{"formula": "Fe7Pt8Mn", "sg": "Cmmm", "xc": "SevenNet-0 (machine-learned potential)", "shear modulus (VRH average) [GPa]": 47.44, "E_VRH [GPa]": 129.2, "Poisson's ratio from the Hill-averaged bulk and shear moduli": 0.362, "longitudinal wave velocity of the polycrystalline aggregate [km s⁻¹]": 3.843, "aggregate shear-wave velocity VS [km s⁻¹]": 1.788, "θD from the mean sound velocity [K]": 248.5}
{"formula": "Li4BaN2 (lithium barium nitride)", "sg": "I41/amd", "xc": "GGA-PBEsol", "directionally averaged hole effective mass (harmonic mean) [m₀]": 2.015}
{"formula": "Sr2AlNbO6 (strontium aluminum niobium oxide)", "sg": "P4/mmm", "case": "uniaxial [100] strain of +0.75%", "xc": "HSE06@PBE", "calculated min. direct gap [eV]": 3.055}
{"formula": "YPaO4", "sg": "I41/amd", "case": "+4.5% biaxial strain in the (001) plane, other dimensions held", "xc": "GGA-PBEsol", "directionally averaged hole effective mass (harmonic mean) [m₀]": 1.112, "strain energy Es [meV atom⁻¹]": 72.39, "⟨σ∥⟩ (tension positive) [GPa]": 18.54}
{"formula": "AlGaNSb", "sg": "Pc", "case": "uniaxial [001] strain of +1%", "xc": "LAK", "density of states within about 0.4 eV of the Fermi energy [states/eV per atom]": 0.066}
{"formula": "Li2TaVO6", "sg": "R3", "case": "+3% uniaxial strain along [0001]", "xc": "GGA-PBEsol", "calculated min. direct gap [eV]": 2.519}
{"formula": "MoS2 (molybdenum sulfide)", "case": "2D sheet", "xc": "revPBE", "mean in-plane stiffness (2D Young's modulus) [N/m]": 120.3}
{"formula": "Heusler MnRu2Si", "xc": "SevenNet-l3i5 (machine-learned potential)", "remark": "not the ground state", "average volume per atom [Å3/atom]": 13.0}
{"formula": "2H-WS2", "xc": "rVV10", "average volume per atom [Å3/atom]": 18.6, "observed": "volume = 17.68 Å³/atom (diffraction)"}
{"formula": "MgO (magnesium oxide)", "sg": "P63mc", "xc": "GGA-PBE", "density ρ [g/cm³]": 2.742, "⟨dNN⟩ [Å]": 1.991, "unit cell dimension a [Å]": 3.277, "c [Å]": 10.50, "mean O-site bond distance (CN = 4) [Å]": 1.994, "observed": "MgO (periclase, Fm-3m): density = 3.56 g/cm³ (listed as specific gravity)"}
{"formula": "TiReSi", "sg": "P-62m", "xc": "GGA-PBE", "unit cell dimension a [Å]": 6.811, "c [Å]": 3.243, "density ρ [g/cm³]": 10.02, "⟨dNN⟩ [Å]": 2.516, "min. Ti–1NN distance [Å]": 2.633, "maximum distance from Ti to its first-shell neighbors [Å]": 2.907, "observed": "a = 6.787, c = 3.223 Å"}
{"formula": "CuZnO2", "sg": "Cm", "case": "at 12 GPa", "xc": "GGA-PBEsol", "unit cell dimension a [Å]": 11.58, "unit-cell edge length b [Å]": 3.061, "c [Å]": 5.385, "density ρ [g/cm³]": 6.267, "⟨dNN⟩ [Å]": 1.888, "minimum distance from Cu to any other atom [Å]": 1.861}
{"formula": "CdMn2ZnTe4 (cadmium manganese zinc telluride)", "sg": "Cm", "case": "ε_biax = +1% in the (001) plane", "xc": "GGA-PBE", "net spin moment [μB/atom]": 1.25}
{"formula": "TiSnNbS6 (titanium tin niobium sulfide)", "sg": "Cm", "xc": "rev-vdW-DF2", "remark": "doubtful: it includes the strain energy of another functional's geometry", "heat of formation [eV/atom]": -0.97}
{"formula": "matlockite-type BaFCl", "xc": "PET-OMat-S (machine-learned potential)", "B0 [GPa]": 40, "observed": "bulk modulus = 45 GPa (powder, high-pressure X-ray diffraction)"}
{"formula": "α-AlPO4", "case": "external pressure of 20 GPa", "xc": "MACE-MPA-0+D3(BJ) (machine-learned potential)", "average volume per atom [Å3/atom]": 9.5, "observed": "AlPO4 (P3121) at ambient pressure: volume = 12.86 Å³/atom (diffraction)"}
{"formula": "WReSe4 (tungsten rhenium selenide)", "sg": "P-6m2", "case": "external pressure of 1 GPa", "xc": "PBE+D3(BJ)", "density of states within about 0.2 eV of the Fermi energy [states/eV per atom]": 0.550}
{"formula": "TiNbS4 (titanium niobium sulfide)", "sg": "P-6m2", "xc": "rev-vdW-DF2", "density of states within about 0.2 eV of the Fermi energy [states/eV per atom]": 0.510}
{"formula": "Mn4N (manganese nitride)", "sg": "Pm-3m", "xc": "WC", "remark": "doubtful", "density of states within about 0.2 eV of the Fermi energy [states/eV per atom]": 0.958, "spin polarisation in the vicinity of the Fermi level [%]": 60.04, "maximum local spin moment [μ_B]": 2.815, "observed": "ordered moment = 4 μB (for Mn, corner site, approximate)"}
{"formula": "MgSc2S4", "sg": "Fd-3m", "xc": "PET-MAD-S 1.6 (machine-learned potential)", "lowest optical phonon frequency at Γ (imaginary shown as negative) [cm^-1]": 103.0}
{"formula": "MoSe2", "case": "sheet, +1% biaxial strain in its plane", "xc": "GGA-PBEsol", "remark": "without LO-TO splitting", "top zone-centre optical mode [cm^-1]": 353}
{"formula": "Ge2CTe6", "sg": "C222", "xc": "GGA-PBE", "heat of formation [eV/atom]": 0.49}
{"formula": "Zn2TeSe", "sg": "P-4m2", "case": "ε_biax = +1% in the (100) plane", "xc": "Stillinger-Weber (force field)", "strain energy Es [meV atom⁻¹]": 1.993, "⟨σ∥⟩ (tension positive) [GPa]": 1.225}
{"formula": "MgZnO2 (magnesium zinc oxide)", "sg": "P3m1", "case": "ε_biax = +0.8% in the (0001) plane", "xc": "PET-OMat-S+D3(BJ) (machine-learned potential)", "remark": "without LO-TO splitting", "top zone-centre optical mode [cm^-1]": 529}
{"formula": "Gd-Pt-Cd compound GdPt9Cd2", "sg": "P4/mbm", "xc": "PBE+U", "average volume per atom [Å3/atom]": 18.1}
{"formula": "PdTaNbS6 (palladium tantalum niobium sulfide)", "case": "2D sheet, +2% in-plane biaxial strain", "xc": "PW91", "E_vac − EF [eV]": 5.56}
{"formula": "CdZnSe2", "sg": "P3m1", "case": "+1% biaxial strain in the (0001) plane", "xc": "WC", "average volume per atom [Å3/atom]": 25.9}
{"formula": "TiTa8AlC6", "sg": "P-6m2", "case": "-3% uniaxial strain along [11-20]", "xc": "RPBE", "remark": "doubtful: the cells may differ in a second way, such as a distortion that only some of them made, so their differences needn't come from the stated change", "density of states within about 0.4 eV of the Fermi energy [states/eV per atom]": 0.421, "spin polarisation in the vicinity of the Fermi level [%]": 5.35, "maximum local spin moment [μ_B]": 0.380}
{"formula": "hexagonal diamond Si", "sg": "P63/mmc", "xc": "Tersoff (force field)", "remark": "without LO-TO splitting", "top zone-centre optical mode [cm^-1]": 536, "observed": "highest zone-centre phonon = 516 cm⁻¹ (4-layer polytype, powder, Raman at room temperature)"}
{"formula": "RbLuSe2 (rubidium lutetium selenide)", "sg": "R-3m", "xc": "revPBE+D3", "remark": "without LO-TO splitting", "top zone-centre optical mode [cm^-1]": 174}
{"formula": "cubic double perovskite Ba2YNbO6", "case": "uniaxial [111] strain of +1.5%", "xc": "GGA-PBE", "lowest optical phonon frequency at Γ (imaginary shown as negative) [cm^-1]": -86.68, "average ε∞": 4.800, "static refractive index n(0) averaged over directions": 2.191, "double refraction (ne − no)": 0.003}
{"formula": "SnSe2 (tin selenide)", "sg": "Ibam", "xc": "HSE06@PBE", "remark": "doubtful: the k-points may have missed a band edge, or a crossing of bands", "calculated min. direct gap [eV]": 2.364, "observed": "SnSe2 (phase not stated): smallest direct gap = 1.97 eV (single crystal, 77 K, allowed direct transitions, n-type, optical absorption)"}